{"compound": "GaS", "space_group": "R-3m", "system": "at 2 GPa", "method": "r²SCAN+D3(BJ)", "calculated smallest direct gap [eV]": 2.147, "experimental value": "GaS (3-layer polytype, R-3m): band gap = 2.55 eV (film, room-temperature photoluminescence)"}
{"compound": "SrCuSF", "space_group": "P4/nmm, #129", "method": "vdW-DF3-opt2", "calculated smallest direct gap [eV]": 1.577, "experimental value": "band gap = 3.1 eV"}
{"compound": "K4Li2AlGaP4", "space_group": "I222", "method": "r2SCAN", "calculated smallest direct gap [eV]": 2.281}
{"compound": "cubic antiperovskite Ca3SnO", "system": "-1.5% biaxial strain in the (110) plane", "method": "PBE0", "calculated smallest direct gap [eV]": 0.973}
{"compound": "monoclinic Ga2Se3", "system": "-2% uniaxial strain along [001]", "method": "PBEsol", "calculated smallest direct gap [eV]": 1.029, "experimental value": "unstrained Ga2Se3 (β, Cc): band gap = 1.98 eV (300 K, electrical)"}
{"compound": "C7H3IN4", "space_group": "P21, #4", "method": "rVV10", "calculated smallest direct gap [eV]": 2.574}
{"compound": "ZnWS4", "space_group": "P2/c, #13", "method": "r2SCAN", "remark": "doubtful: the gap is so narrow that the bands may be crossed or inverted", "calculated smallest direct gap [eV]": 0.070}
{"compound": "rhombohedral LaGaO3", "space_group": "R-3c, #167", "system": "+1.8% shear strain between [0001] and [1-100]", "method": "PBEsol", "calculated smallest direct gap [eV]": 3.796, "experimental value": "unstrained LaGaO3 (Pnma): band gap = 4.4 eV"}
{"compound": "C5H10N2Te2", "space_group": "C2/c, #15", "system": "at 6 GPa", "method": "r²SCANh", "calculated smallest direct gap [eV]": 1.996}
{"compound": "Cs2GeCl2At2", "space_group": "I4/mmm", "system": "on the lattice of Cs2SnCl2At2", "method": "PBEsol", "calculated smallest direct gap [eV]": 1.529}
{"compound": "antifluorite Rb2O", "space_group": "Fm-3m, #225", "method": "HSE06", "calculated smallest direct gap [eV]": 3.296, "Voigt–Reuss–Hill shear modulus [GPa]": 9.25, "VRH-averaged elastic modulus E [GPa]": 24.86, "elastic constant C11 [GPa]": 62.24, "elastic constant C12 [GPa]": 8.68, "elastic constant C44 [GPa]": 3.66}
{"compound": "hexagonal La2O3", "system": "+2% uniaxial strain along [11-20], other dimensions held", "method": "LAK", "calculated smallest direct gap [eV]": 4.422, "experimental value": "La2O3 (C-form, Ia-3): optical gap = 5.6 eV (film, onset of strong absorption, UV absorption edge)"}
{"compound": "beta-InSe", "space_group": "P63/mmc", "system": "+2% uniaxial strain along [0001], other dimensions held", "method": "r²SCAN+D3(BJ)", "calculated smallest direct gap [eV]": 0.988, "experimental value": "unstrained InSe (P63/mmc): band gap = 1.34 eV (12 K, photoluminescence)"}
{"compound": "C6H10O3", "space_group": "P32, #145", "method": "SCAN+rVV10", "calculated smallest direct gap [eV]": 4.943}
{"compound": "K2CaBr4", "space_group": "I4/mmm, #139", "system": "on the lattice of Rb2CaBr4", "method": "evGW@r²SCAN", "calculated smallest direct gap [eV]": 7.594}
{"compound": "In2O2ClBr", "space_group": "Pmm2, #25", "system": "on the lattice of Tl2O2ClBr", "method": "LDA", "calculated smallest direct gap [eV]": 2.039}
{"compound": "La2Si2O7", "space_group": "C2/m, #12", "system": "at 10 GPa", "method": "optB88-vdW", "calculated smallest direct gap [eV]": 4.843}
{"compound": "COS", "space_group": "R3m, #160", "system": "+2% biaxial strain in the (10-10) plane", "method": "r²SCAN+rVV10", "calculated smallest direct gap [eV]": 5.135}
{"compound": "LaInHgS3", "space_group": "Cmcm, #63", "system": "+1% uniaxial strain along [100]", "method": "N12", "calculated smallest direct gap [eV]": 1.038}
{"compound": "BaLa2FeS5", "space_group": "I4/mcm", "system": "spins alternating (101) planes", "method": "HSE06", "calculated smallest direct gap [eV]": 2.404, "largest local magnetic moment (spin contribution) [μB]": 3.447, "energy difference E − E(FM start) [meV per Fe atom]": 4.42}
{"compound": "BeZn4Se5", "space_group": "I-4, #82", "method": "PBEsol", "calculated smallest direct gap [eV]": 1.728}
{"compound": "Sb2STe2", "space_group": "R-3m, #166", "method": "HSE06", "calculated smallest direct gap [eV]": 0.422}
{"compound": "wurtzite CdSe", "space_group": "P63mc", "system": "+4.5% shear strain between [0001] and [11-20]", "method": "DD-r²SCANH", "calculated smallest direct gap [eV]": 1.849, "experimental value": "unstrained CdSe (P63mc): band gap = 1.74 eV (300 K)"}
{"compound": "RbLi2BiCl6", "space_group": "R-3", "method": "PBEsol", "calculated smallest direct gap [eV]": 3.794}
{"compound": "RaCaScPO6", "space_group": "F-43m, #216", "method": "HSE06", "calculated smallest direct gap [eV]": 5.350}
{"compound": "Sn2SeTe", "system": "atomically thin sheet, -1% biaxial strain in its plane", "method": "HSE12s", "calculated smallest direct gap [eV]": 1.131, "hole effective mass mh* harmonically averaged over directions [m_e]": 0.152}
{"compound": "hexagonal WO3", "space_group": "P6/mmm, #191", "system": "+1% biaxial strain in the (11-20) plane", "method": "DD-RSH-CAM", "calculated smallest direct gap [eV]": 2.705, "experimental value": "unstrained WO3 (P21/c): smallest direct gap = 3.5 eV (direct optical gap, photoelectrochemical)"}
{"compound": "C8H6Te2", "space_group": "P21/c", "method": "GW (G0W0 from PBEsol)", "calculated smallest direct gap [eV]": 3.413}
{"compound": "Y2Ga4ScAlN8", "space_group": "Amm2, #38", "system": "-3% uniaxial strain along [001]", "method": "HLE16", "calculated smallest direct gap [eV]": 2.599}
{"compound": "LaBiCu2O4", "space_group": "P-3m1, #164", "method": "DSH", "calculated smallest direct gap [eV]": 3.991}
{"compound": "AuS2Cl", "space_group": "C2221, #20", "system": "+1% uniaxial strain along [100]", "method": "DD-r²SCANH", "calculated smallest direct gap [eV]": 2.045, "median of the optical transition energies [eV]": 3.533}
{"compound": "InAl2GaAs2Bi2", "space_group": "Cm", "method": "B3LYP", "calculated smallest direct gap [eV]": 0.398}